SevenNet-l3i5 (machine-learned potential) gives Mg2IrAl3 (space group R-3m) a bulk elastic modulus of 101 GPa.

PET-OMat-S (machine-learned potential) gives NiPt<sub>5</sub>Fe<sub>2</sub> (space group #139) a bulk elastic modulus of 157 GPa.

HSE06 gives lithium phosphate (space group #121) a bulk elastic modulus of 78 GPa.

MACE-MPA-0 (machine-learned potential) gives InPO4 (space group I-4) a bulk elastic modulus of 18 GPa. As measured, InPO4 (Cmcm) has a bulk modulus of 97 GPa (powder, synchrotron XRD in a diamond anvil cell).

SOGGA predicts that RuRhP (space group #216) has a bulk elastic modulus of 272 GPa.

HSE06 gives TiRuAl<sub>6</sub> (space group #123) a bulk elastic modulus of 134 GPa.

rVV10 predicts that Al<sub>4</sub>Se<sub>3</sub>SCl<sub>4</sub> (space group #156) has a bulk elastic modulus of 27 GPa.

PBEsol gives Au2InGaO4 (space group Pmma) a bulk elastic modulus of 150 GPa.

PBEsol gives Ra<sub>2</sub>ZnWO<sub>6</sub> (space group #225) a bulk elastic modulus of 136 GPa.

HSE06 gives CaCuMgSi<sub>2</sub> (space group #119) a bulk elastic modulus of 70 GPa.

PBEsol predicts that Fr<sub>2</sub>TlInBr<sub>6</sub> (space group #225) has a bulk elastic modulus of 19 GPa.

PBEsol gives Zr<sub>4</sub>SbC<sub>2</sub>As (space group #187) a bulk elastic modulus of 157 GPa.

PET-OMAD-S (machine-learned potential) gives Sr2TiNbO6 (space group I4/m) a bulk elastic modulus of 171 GPa.

PBEsol predicts that SrBaNI (space group #186) has a bulk elastic modulus of 43 GPa.

rVV10 gives V2MoWO10 (space group P-4) (remark: not the ground state) a bulk elastic modulus of 33 GPa.

PET-OMat-S (machine-learned potential) gives Ca<sub>4</sub>CdAs (space group #123) a bulk elastic modulus of 28 GPa.